Computed values

Formula & Symmetry & System & Theory & Remark & Calculated band gap [eV] & experiment \\
\hline
monoclinic TiAlV2C4(0 1 0) surface & C2/m & film 5.9 angstroms in thickness & DFT (PBEsol) & - & 0.00 & - \\
tetragonal SbH4I & P4/nmm & - & DFT-LDA & - & 2.91 & - \\
Ca2MgRh3 & - & (10-10) slab, slab thickness of about 10 Å, surface indexed in the ordered cell & HSE06 hybrid DFT & - & 0.00 & - \\
rhombohedral MgZrN2 & R-3m & - & HSE06 hybrid DFT & - & 2.03 & - \\
NaBeP & P63/mmc & (11-20) surface, 5.5 Å film & HSE06 hybrid DFT & - & 2.18 & - \\
half-Heusler TaIrGe & - & - & r2SCAN meta-GGA & - & 1.17 & band gap 1.64 eV (cubic half-Heusler (LiAlSi-type), ceramic, 300 K, UV-vis diffuse reflectance) \\
tetragonal Fr2RbNbTe4(1 0 0) surface & I-42m & film 18.4 angstroms in thickness & r2SCAN meta-GGA & doubtful: the cells may differ in a second way, such as a distortion that only some of them made, so their differences needn't come from the stated change & 1.42 & - \\
monoclinic YScAlInN4 & Cm & - & SCAN & - & 1.74 & - \\
orthorhombic Sc3GaO(1 1 0) surface & Cmcm & film 12.7 angstroms in thickness & DFT (PBEsol) & - & 0.00 & - \\
scheelite-type BaMoO4(0 0 1) surface & - & film 9.5 angstroms in thickness & HISS & - & 6.36 & bulk BaMoO4 (scheelite, I41/a): optical gap 4.47 eV (powder, ball-milled 30 min at 850 rpm, crystallite size 27 nm, UV-Vis absorption) \\
tetragonal CsLiMgS2(1 0 0) surface & I-4m2 & film 8.3 angstroms in thickness & HSE06 hybrid DFT & - & 3.91 & - \\
rhombohedral UPt(11-20) surface & R-3m & film 7.1 angstroms in thickness & HSE06 hybrid DFT & - & 0.00 & bulk UPt (phase not stated): band gap 0 eV (a metal, no gap) \\
L12 Ag3Au & Pm-3m & - & r2SCAN meta-GGA & - & 0.00 & - \\
tetragonal MnFePd3Ni3 & P4mm & - & r2SCAN meta-GGA & - & 0.00 & - \\
InGa3N2As2 & R3m & - & HSE06 hybrid DFT & - & 0.00 & - \\
MgRuGa & I4mm & (110) surface, 6.7 Å film & HSE06 hybrid DFT & - & 0.00 & - \\